First-principles data

- NaHfRuH6 (R3): r2SCAN meta-GGA mass density 6.82 g/cm^3, atomization energy per atom 3.38 eV atom⁻¹, N(E_F) 0.324 per eV per atom
- BiCdLi (F4̄3m, #216): r2SCAN meta-GGA mass density 6.76 g/cm^3, decomposition energy ΔE_d (compound minus competing phases) -38 meV/atom, atomization energy per atom 1.99 eV atom⁻¹, N(E_F) 0.00 per eV per atom
- AlBeTaSi (I4̄m2, #119): r2SCAN meta-GGA mass density 7.59 g/cm^3, atomization energy per atom 5.30 eV atom⁻¹, N(E_F) 0.097 per eV per atom
- In₂K (Imma, #74): DFT (PBEsol) logarithmically averaged phonon energy ħω_log 7.1 meV, λ_L (clean limit) 81 nm, coherence length ξ of the defect-free superconductor 110 nm, Fermi-surface variation of the superconducting energy gap Δ 28 %, λ × mean-squared phonon energy 68 meV²
- MgB₂C₂ (P3̄m1, #164): an independent-particle absorption spectrum (r²SCAN, shifted to HSE06's gap) independent-particle electronic dielectric constant 7.03, IPA birefringence Δn(0) in the static limit 0.486, static refractive index in the independent-particle approximation 2.65, V_d 21.8, spread of the absorption onset energy E_onset between polarisations 0.77 eV, theoretical blueshift of the optical absorption onset from the electronic band gap 1.30 eV
- K2Cr2O7 (Cm): r2SCAN meta-GGA mean atomic volume 17 Å^3/atom [lab value: K2Cr2O7 (P-1): volume = 16.50 Å³/atom (296 K, diffraction)]
- AuNaSe (Cmcm, #63): r²SCAN+rVV10 static dielectric constant ε_0 17
- Tl₂Pd₂Ba (I4/mmm, #139): r2SCAN meta-GGA E_f -0.4 eV atom⁻¹
- BiB₃O₆ (I4̄2d, #122): r2SCAN meta-GGA mean atomic volume 10 Å^3/atom [lab value: BiB3O6 (C2): volume = 11.13 Å³/atom (diffraction)]
- Be₂LiF₅ (C222₁, #20): r²SCAN+rVV10 wavenumber of the softest optical phonon 56 cm^-1, highest zone-centre phonon wavenumber with the longitudinal-optical (LO) correction 963 cm^-1, total bandwidth of hyperbolic dispersion 185 cm^-1, lowest polar transverse optical phonon frequency ω_TO 107 cm^-1
- SnGeTe₂ (R3m, #160): r²SCAN+rVV10 mean atomic volume 30 Å^3/atom
- BeNiCoSi (P4₂/mmc, #131): r²SCAN, at 300 K with vibrations mean atomic volume at T = 300 K (r²SCAN, lattice vibrations included) 9.80 Å^3/atom
- AuPO₄ (C2/c, #15): an independent-particle absorption spectrum (r²SCAN+rVV10, shifted to HSE06's gap) 589 nm birefringence 0.317, 589 nm refractive index 2.03, theoretical blueshift of the optical absorption onset from the electronic band gap 0.13 eV
- VAuCu₂Se₄ (P4̄2m, #111): r2SCAN meta-GGA E_f -0.5 eV atom⁻¹
- PbMgLa (P6̄2m, #189): DFT (PBE) E_f -0.4 eV atom⁻¹
- HgSrO₂ (R3̄m, #166): r2SCAN meta-GGA (remark: without LO-TO splitting) top zone-centre optical mode 642 cm^-1